Computed values

PBEsol gives Sc replacing La (ScLa) in double perovskite La₂O₆TiZn (1 of 8 replaced) a computed largest eigenvalue gap in the neighborhood of the Fermi level of 2.948 eV and a computed HOMO-LUMO gap of 2.948 eV. As measured, undoped La2O6TiZn (P21/c) has a band gap of 3.9 eV (powder, diffuse reflectance).